Simulation summary

Formula, Symmetry, System, Functional, Remark, Result, experiment
HfSiSe, P4/nmm, -, PBE+D3(BJ)-ATM+SOC, -, average volume per atom 18 Å^3/atom, volume 18.27 Å³/atom (diffraction)
HgPb2S2Se, P3m1, -, GW (G0W0@PBE), -, calculated E_g^dir 0.855 eV, -
beta-GeTe, -, -, DFT-LDA, -, average volume per atom 26 Å^3/atom, volume 27.16 Å³/atom (diffraction)
TiSi2O6, C222, "(001) biaxial strain, ε_∥ = -3%, ε_⊥ = 0", PET-OMAD-S (machine-learned potential), -, total energy per atom referenced to zero strain 19.14 meV/atom; avg. in-plane stress (+ = tension) -6.748 GPa, -
wurtzite AlN, -, -, GGA-PBEsol, -, calculated E_g^dir 4.143 eV, "band gap 6.2 eV (2H, direct)"
Cd2AsH, P4/mmm, -, GGA-PBE, without LO-TO splitting, highest optical phonon frequency at Γ 475 cm-1, -
W2Mo2S7Se, Pm, "-2.4% biaxial strain in the (001) plane, other dimensions held", PET-OMAD-S+D3(BJ) (machine-learned potential), -, total energy per atom referenced to zero strain 19.71 meV/atom; avg. in-plane stress (+ = tension) -8.302 GPa, -
In2NAs, P3m1, -0.75% biaxial strain parallel to (0001), GGA-PBE, -, average DOS within approximately ±0.4 eV of the Fermi level 0.160 states/eV per atom; total energy per atom referenced to zero strain 1.043 meV/atom; avg. in-plane stress (+ = tension) -0.873 GPa, -
cubic perovskite SnSrO3, -, -, PET-MAD-S 1.6 (machine-learned potential), -, average volume per atom 13 Å^3/atom, SnSrO3 (Pnma): volume 13.13 Å³/atom (diffraction)
MnP-type NiSi, Pnma, at 10 GPa, PET-OMAD-S (machine-learned potential), -, average volume per atom 11 Å^3/atom, NiSi (Pnma) at ambient pressure: volume 12.10 Å³/atom (diffraction)
NaCl-type ScP, -, -, GGA-PBEsol, without LO-TO splitting, highest optical phonon frequency at Γ 322 cm-1, -
FeAsCl, Pmn21, at 5 GPa, r2SCAN meta-GGA, -, calculated VBM–CBM gap 0.7 eV, -
1T-HfS2, P-3m1, -1% biaxial strain parallel to (0001), DFT-LDA, -, calculated VBM–CBM gap 0.6 eV, "unstrained HfS2 (1T octahedral layered, P-3m1): band gap 1.96 eV"
rutile FeF2, -, -1% biaxial strain parallel to (001), PBE+D2, -, largest local spin magnetic moment μ_spin 3.313 μB, "unstrained FeF2 (P42/mnm): ordered moment 4 μB (for Fe, 23 K)"
ZnBeS2, P3m1, -, MACE-MPA-0 (machine-learned potential), -, shear modulus (VRH average) 39.08 GPa; Hill-averaged Young's modulus 100.7 GPa; elastic constant C11 128.9 GPa; elastic constant C12 53.54 GPa; elastic constant C13 42.70 GPa; elastic constant C33 183.5 GPa, -
AgLa, Pm-3m, -, GGA-PBEsol, -, elastic constant C44 23.89 GPa; VRH Poisson's ratio 0.388; longitudinal sound speed in the polycrystalline material 3.141 km/s; polycrystalline transverse sound velocity 1.342 km/s; θ_D from elastic constants 151.7 K, "C44 20.9 GPa (270 K, elastic constant measurement), Debye temperature 125 K (cubic, calorimetric)"
WTiN2, R-3m, at 6 GPa, DFT-LDA, -, average volume per atom 9 Å^3/atom, -
TaNbO5, I4mm, at 4 GPa, GGA-PBEsol, -, calculated VBM–CBM gap 1.4 eV, -
Ga4B3P7, Cm, uniaxial strain ε = -1.5% along [001], GGA-PBE, doubtful, m_h* (harmonic average over directions) 0.268 m_e, -
sulvanite-type TaCu3Se4, -, -, GGA-PBE, -, lattice parameter a 5.713 Å; volumetric mass density 6.122 g/cm3; average distance from each atom to its closest neighbor 2.464 Å; smallest first-neighbour distance of tantalum 2.461 Å; longest Ta–neighbour distance in the first coordination sphere 2.461 Å, "a = 5.66 Å (powder, X-ray diffraction)"
rock-salt LiH, -, uniaxial strain ε = +0.8% along [111], GGA-PBEsol, -, lattice parameter a 3.983 Å; volumetric mass density 0.836 g/cm3; average distance from each atom to its closest neighbor 1.991 Å; smallest first-neighbour distance of hydrogen 1.991 Å; longest H–neighbour distance in the first coordination sphere 1.991 Å; average Poisson strain -0.030 %, "unstrained LiH (NaCl type, Fm-3m): a = 4.08 Å (298 K); unstrained LiH (fcc, Fm-3m): density 0.775 g/cm³"
B2 BeNi, -, -, r2SCAN meta-GGA, -, average volume per atom 9 Å^3/atom, -
NbBiLi2O6, R3, with the lattice vectors of Li2TaNbO6, PBEsol0, -, calculated VBM–CBM gap 3.6 eV, -
FeB3N4, P-6m2, at 1 GPa, PBE+D3(BJ), -, average volume per atom 10 Å^3/atom, -
rhodochrosite (MnCO3), R-3c, [0001]–[11-20] shear strain: +1.5%, DFT-LDA, not the ground state, magnetic moment 1.0 μ_B/atom, -
SnMgO2, -, "sheet, +3% uniaxial strain along a shortest lattice vector", GGA-PBE, -, "total energy per atom referenced to zero strain 3.083 meV/atom; σ_2D (uniaxial, tensile positive) 0.903 N/m", -
Zn3Mg2O5, Imm2, -, MACE-MPA-0+D3(BJ) (machine-learned potential), -, lowest Γ-point phonon frequency excluding acoustic modes (imaginary reported as negative) 80.62 cm-1, -
ZnMgSe2, R-3m, at 1 GPa, GGA-PBE, -, calculated E_g^dir 0.637 eV, -
In7P6As, Imm2, -, GGA-PBE, -, formation energy from the elements -0.2 eV atom⁻¹, -
IrRu2NbO8, Imm2, at 10 GPa, PBEsol+U, -, average DOS within approximately ±0.4 eV of the Fermi level 0.471 states/eV per atom, -
PbCdSc4, P-6m2, uniaxial strain ε = +2% along [1-100], PET-MAD-S 1.6 (machine-learned potential), -, total energy per atom referenced to zero strain 2.117 meV/atom; stress along the uniaxial loading direction (positive for tension) 1.399 GPa, -
AlB3N4, P-6m2, at 4 GPa, GW (G0W0@PBEsol), -, calculated E_g^dir 3.843 eV, -